Computed values

When LiHfPtAl in No. 216 is calculated with DFT-PBE, the volume is 15.8 Å³ per atom.

We ran DFT-r2SCAN on W2Os3Pd3 in No. 187 and found that its volume is 14.8 Å³ per atom.

When Co(ClO2)(ClO4)Cl in No. 11 is calculated with r2SCAN+U, the volume is 17.3 Å³ per atom.

When Cs2GaAlS4 in No. 5 is calculated with DFT-PBE, the volume is 32.8 Å³ per atom.

We ran r2SCAN+rVV10 on LiMnGeF7 in No. 34 and found that its volume is 11.1 Å³ per atom.

When Ba2CoAs2 in No. 12 is calculated with r2SCAN+rVV10, the volume is 29.3 Å³ per atom.

When GdIr4B in No. 191 is calculated with DFT-r2SCAN, the volume is 15.5 Å³ per atom.

When Pb5Ge3O11 in P-6 is calculated with DFT-r2SCAN, the volume is 17.1 Å³ per atom. As measured, it has a volume of 16.79 Å³/atom (diffraction).

When K2NaAlN2 in No. 72 is calculated with DFT-r2SCAN, the volume is 16.0 Å³ per atom.

When defect chalcopyrite MgGa2Se4 is calculated with r2SCAN+rVV10, the volume is 25.1 Å³ per atom.

We ran DFT-PBE on SrRh2B2 in No. 139 and found that its volume is 16.2 Å³ per atom. As measured, SrRh2B2 (Fddd) has a volume of 15.02 Å³/atom (diffraction).

When NiP2 in No. 139 is calculated with DFT-r2SCAN, the volume is 18.6 Å³ per atom. When NiP2 (C2/c) is measured, the volume is 14.59 Å³/atom (diffraction).

When K2AgAuS2 in No. 15 is calculated with DFT-PBEsol, the volume is 27.3 Å³ per atom.

When Na2CdSnS4 in No. 82 is calculated with HSEsol, the volume is 26.1 Å³ per atom.

We ran DFT-r2SCAN on Cs2KCr3F12 in R-3m and found that its volume is 16.3 Å³ per atom.

When Pt2RhTe4 in No. 166 is calculated with r2SCAN+rVV10, the volume is 23.3 Å³ per atom.

We ran DFT-r2SCAN on TaMo4Sb2 in No. 139 (non-spin-polarized) and found that its volume is 19.3 Å³ per atom.

We ran DFT-PBE on Ca3Al2N4 in C2/c and found that its volume is 13.5 Å³ per atom. As measured, it has a volume of 13.42 Å³/atom (293 K, diffraction).

We ran DFT-r2SCAN on Mg2PtSi in Fm-3m and found that its volume is 16.2 Å³ per atom. When Mg2PtSi (P63/mmc) is measured, the volume is 16.73 Å³/atom (diffraction).

We ran r2SCAN+rVV10 on BiInSe3 in No. 160 and found that its volume is 27.2 Å³ per atom.

When FeCrO2 in No. 166 is calculated with r2SCAN+U, the volume is 11.4 Å³ per atom.

We ran DFT-PBE on NaYO2 in No. 194 and found that its volume is 14.4 Å³ per atom. In the lab, NaYO2 (C2/c) shows a volume of 13.62 Å³/atom (diffraction).

When SrPtIn4 in No. 63 is calculated with DFT-r2SCAN, the volume is 24.6 Å³ per atom.

We ran DFT-PBE on Tl2WO4 in No. 164 and found that its volume is 21.6 Å³ per atom.

We ran DFT-HSE06 on βII-Li2ZnSiO4 and found that its volume is 10.1 Å³ per atom.

When Cs4NiPtAs4 in No. 12 is calculated with DFT-r2SCAN, the volume is 33.3 Å³ per atom.

When CsThPaSe5 in No. 38 is calculated with r2SCAN+rVV10, the volume is 34.4 Å³ per atom.

We ran r2SCANh on MoCl3 in No. 193 and found that its volume is 27.0 Å³ per atom. Experimentally, MoCl3 (C2/c) has a volume of 22.32 Å³/atom (diffraction).

We ran DFT-r2SCAN on Ra2BaWO6 in No. 225 and found that its volume is 17.7 Å³ per atom.

We ran DFT-r2SCAN on MgV2Se4 in I41/amd and found that its volume is 22.4 Å³ per atom.

When RuP4 in No. 2 is calculated with r2SCAN+rVV10, the volume is 15.6 Å³ per atom.

When LaNi2O6 in No. 162 is calculated with r2SCAN+U, the volume is 11.8 Å³ per atom.